Computed values

PET-MAD-S 1.6+D3(BJ) (machine-learned potential) predicts that W3MoS4Se4 (Pm, No. 6) (+1.5% uniaxial strain along [010]) has a mean atomic volume of 19.6 Å^3/atom.
MACE-MPA-0 (machine-learned potential) predicts that MgGd2Ge2 (P4/mbm) has a mean atomic volume of 23.2 Å^3/atom. Experimentally, it has a volume of 22.77 Å³/atom (diffraction).
r2SCAN+D3(BJ) gives Ti2Sn2S5Se3 (Pm, No. 6) (-0.8% uniaxial strain along [100]) a mean atomic volume of 22.4 Å^3/atom.
PBE+D3(BJ) predicts that w-boron nitride has a mean atomic volume of 5.9 Å^3/atom. Experimentally, BN (F-43m) has a volume of 5.91 Å³/atom (diffraction).
PET-OMat-S (machine-learned potential) predicts that phenacite-type germanium(IV) nitride (started as P63/m) has a mean atomic volume of 12.7 Å^3/atom.
LDA predicts that ordered Zr0.5Ti0.5Se2 (Pmmn, No. 59) (remark: doubtful: it relaxed to a cell whose proportions differ from the given one's by over 8%) has a mean atomic volume of 23.5 Å^3/atom. In the lab, Zr0.5Ti0.5Se2 (P2/m) shows a volume of 23.13 Å³/atom (diffraction).
PBE gives WC-type tantalum mononitride a mean atomic volume of 10.9 Å^3/atom. When it is measured, the volume is 10.78 Å³/atom (diffraction).
LDA gives Ca2ZrPbO6 (P4/mmm, No. 123) a mean atomic volume of 14.0 Å^3/atom.
rev-vdW-DF2 predicts that SnSi3C2Ge2 (R3m, No. 160) has a mean atomic volume of 16.2 Å^3/atom.
PBE predicts that perovskite SrVO3 (-0.5% biaxial strain in the (110) plane) has a mean atomic volume of 11.5 Å^3/atom. In the lab, unstrained SrVO3 (Pm-3m) shows a volume of 11.35 Å³/atom (diffraction).
SevenNet-l3i5 (machine-learned potential) predicts that Fe4Ni3 (Immm, No. 71) (-2.4% biaxial strain in the (001) plane) has a mean atomic volume of 11.1 Å^3/atom.
r2SCAN predicts that HgGa2S4 (mercury gallium sulfide) (Ama2, No. 40) has a mean atomic volume of 23.0 Å^3/atom. Experimentally, HgGa2S4 (I-4) has a volume of 22.21 Å³/atom (diffraction).